Young's modulus, by material and method

MoAlB MAB phase
- calculated, r2SCAN: 377 GPa
- calculated, r²SCAN+rVV10: 383 GPa
- calculated, PET-OMAD-S (machine-learned potential): 343.3 GPa
- calculated, PBEsol: 366 GPa
- calculated, PBE: 346 GPa
- lab: 372.9 GPa (layered orthorhombic MoAlB, ceramic, 300 K, resonant ultrasound spectroscopy)

PbTe (Fm-3m)
- calculated, r²SCAN+rVV10: 68.44 GPa
- calculated, PBEsol: 67.86 GPa
- calculated, LDA: 73.57 GPa
- calculated, PET-MAD-S 1.6 (machine-learned potential): 51.14 GPa
- lab: 56 GPa (cubic, polycrystal, 293 K)
- lab: 58 GPa

CaHPO4·2H2O (Cc)
- calculated, r²SCAN+rVV10: 60.2 GPa
- lab: 63.3 GPa (powder, isotropic compact, extrapolated from high pressure to full density, ultrasonic wave propagation)

wurtzite ZnO
- calculated, LDA: 111.9 GPa
- calculated, PBEsol: 111.7 GPa
- calculated, Tersoff (force field): 128.5 GPa
- calculated, BLYP: 121 GPa
- calculated, revPBE: 112 GPa
- calculated, PBE0: 127 GPa
- calculated, PBE: 111.5 GPa
- calculated, HSE06: 127 GPa
- lab: 124 GPa (wurtzite, Voigt average from measured single-crystal stiffnesses)

LiCoPO4 (Pnma)
- calculated, r²SCAN+U: 140 GPa
- lab: 137 GPa (polycrystal, 98% dense, nanoindentation)

MgO (Fm-3m)
- calculated, r²SCAN+U+rVV10: 326 GPa
- calculated, PBE0: 314 GPa
- calculated, vdW-DF3-opt2: 300 GPa
- calculated, PBE+U: 281.8 GPa
- calculated, B3LYP: 301 GPa
- calculated, HSE06: 315 GPa
- calculated, PBE: 285 GPa
- calculated, PBEsol: 299.4 GPa
- lab: 310 GPa (at room temperature, on a single crystal)
- lab: 300 GPa (298 K)
- lab: 303.4 GPa (ceramic)
- lab: 305 GPa (polycrystal, fully dense)

Rh (Fm-3m)
- calculated, PBE0: 450 GPa
- calculated, optB88-vdW: 375.1 GPa
- calculated, PBEsol: 438.9 GPa
- calculated, HSE06: 437 GPa
- calculated, optB86b-vdW: 406 GPa
- calculated, r2SCAN: 411 GPa
- calculated, OFR2: 423 GPa
- calculated, SevenNet-0 (machine-learned potential): 173.8 GPa
- lab: 378 GPa (fcc, 293 K, dynamic)

half-Heusler HfNiSn (F-43m)
- calculated, LDA: 222 GPa
- calculated, vdW-DF-cx: 209 GPa
- calculated, r²SCANh: 223 GPa
- calculated, PBE: 193 GPa
- calculated, optB88-vdW: 192 GPa
- calculated, PBE0: 220 GPa
- calculated, r²SCAN+D4: 218 GPa
- calculated, r2SCAN: 215 GPa
- lab: 161.1 GPa (half-Heusler, polycrystal, hot-pressed, RUS)

B2 FeAl
- calculated, LDA: 298 GPa
- calculated, r²SCAN+rVV10: 159 GPa
- calculated, optB88-vdW: 247 GPa
- calculated, PBE: 246 GPa
- calculated, r2SCAN: 144 GPa
- calculated, rVV10: 247 GPa
- calculated, optB86b-vdW: 261 GPa
- calculated, PBEsol: 275 GPa
- lab: 260 GPa
- lab: 259 GPa (B2)
- lab: 263 GPa (ordered bcc)

tetragonal BaTiO3 (P4mm)
- calculated, HSE06+D3: 245 GPa
- lab: 110 GPa (298 K, poled ceramic)
- lab: 118 GPa (298 K, commercial ceramic)
- lab: 113 GPa
- lab: 105 GPa (ceramic, poled, typical value)

MoS2 (P63/mmc)
- calculated, r2SCAN: 71 GPa
- calculated, LDA: 108 GPa
- lab: 200 GPa (bulk, approximate)
- lab: 330 GPa (suspended thin sheets, average)

zinc-blende CuCl
- calculated, r2SCAN: 26.3 GPa
- calculated, PBEsol: 29.09 GPa
- calculated, PBE0: 31.2 GPa
- calculated, LDA: 25.67 GPa
- calculated, PW91: 29.5 GPa
- calculated, PBE: 29.01 GPa
- calculated, PET-MAD-S 1.6 (machine-learned potential): 28.2 GPa
- calculated, HSE06: 31.3 GPa
- lab: 24.8 GPa

bcc W
- calculated, PBE0: 474 GPa
- calculated, HSE06+D3: 492 GPa
- calculated, LDA: 413.9 GPa
- calculated, PET-MAD-S 1.6 (machine-learned potential): 319.9 GPa
- calculated, r2SCAN: 412.6 GPa
- calculated, r²SCAN0: 494 GPa
- calculated, MACE-MPA-0 (machine-learned potential): 398.1 GPa
- calculated, PBEsol: 406.5 GPa
- lab: 400 GPa (wire)
- lab: 415 GPa (polycrystal, annealed, 99.5 wt% W)

stishovite (SiO2)
- calculated, rigid-ion Morse (force field): 373.1 GPa
- calculated, SevenNet-0 (machine-learned potential): 509.2 GPa
- calculated, LDA: 534.4 GPa
- calculated, PBEsol: 511.4 GPa
- calculated, BLYP: 447.4 GPa
- calculated, MACE-MPA-0 (machine-learned potential): 489.5 GPa
- calculated, r2SCAN: 546 GPa
- calculated, PBE: 484.3 GPa
- lab: 536.2 GPa (stishovite)
- lab: 531 GPa (ultrasonic sound velocities)
- lab: 536.16 GPa (stishovite, 298 K, isotropic aggregate average from single-crystal elastic constants)

wurtzite BeO (P63mc)
- calculated, r2SCAN: 402 GPa
- calculated, LDA: 397 GPa
- calculated, rev-vdW-DF2: 379 GPa
- calculated, PBE0: 402 GPa
- calculated, PBE: 370.7 GPa
- calculated, LAK: 407 GPa
- calculated, optB86b-vdW: 378 GPa
- calculated, HSE06: 402 GPa
- lab: 400 GPa (ceramic, hot pressed)
- lab: 345 GPa
- lab: 380 GPa (hexagonal)
- lab: 300 GPa (ceramic)

orthorhombic Np
- calculated, CHGNet 0.3.0 (machine-learned potential): 94.41 GPa
- calculated, r2SCAN: 265 GPa
- calculated, PBEsol: 313.1 GPa
- lab: 200 GPa (polycrystal, 298 K, From ultrasonic longitudinal and shear speeds)